Simulation summary

Ni3Fe in I4/mmm was studied in PBEsol, where its ρ equals 9.101 g cm⁻³, its average nearest-neighbor distance equals 2.464 Å, its a-axis length equals 3.484 Å, its lattice constant c equals 6.970 Å and its minimum nearest-neighbour distance for Ni equals 2.464 Å. Zn2SSe in P63mc was studied in PBEsol, where its ρ equals 4.836 g cm⁻³, its average nearest-neighbor distance equals 2.348 Å, its a-axis length equals 3.881 Å, its lattice constant c equals 12.73 Å and its Zn-site bond length averaged over the 4 nearest neighbours equals 2.381 Å. TaVO5 in P21/m (+1.2% biaxial strain in the (001) plane) was studied in PBE+D3(BJ), where its first-shell O bond distance (max.) equals 2.086 Å and its strain perpendicular to the (001) plane equals -1.210 %. Experimentally, GaAs (P63mc) has a highest zone-centre phonon of 267 cm⁻¹ (nanostructure, Raman scattering at room temperature). Within GFN1-xTB (tight binding), wurtzite gallium(III) arsenide (+2.4% (0001) biaxial strain) (remark: without LO-TO splitting) is found to have a highest phonon wavenumber at q = 0 (without LO–TO splitting) of 207 cm-1. Within PBEsol, a 2D form of niobium diselenide (NbSe<sub>2</sub>) is found to have a mean density of states in a window of roughly ±0.2 eV centred on E<sub>F</sub> of 0.868 states/eV per atom. SiGe in P6<sub>3</sub>/mmc was studied in LDA, where its mean density of states in a window of roughly ±0.2 eV centred on E<sub>F</sub> equals 0.355 states/eV per atom, its Fermi-surface average of v<sub>F</sub> equals 11.28 10⁵ m/s, its Hill shear modulus equals 32.09 GPa, its Hill Young's modulus E<sub>H</sub> equals 85.45 GPa, its total-energy difference E − E_P3m1 equals 333.0 meV atom⁻¹ and its VRH Poisson's ratio equals 0.332. Within PBE, NBT (NaBiTi<sub>2</sub>O<sub>6</sub>) in R3 (at p = 4 GPa) is found to have a directional harmonic mean hole mass ⟨1/m<sub>h</sub>*⟩⁻¹ of 1.691 mₑ. Pd2Ni2AuIn5 in Pm (+2% biaxial strain in the (001) plane) was studied in PBEsol (remark: doubtful), where its mean density of states in a window of roughly ±0.2 eV centred on E<sub>F</sub> equals 0.417 states/eV per atom and its E<sub>strain</sub> equals 6.700 meV atom⁻¹.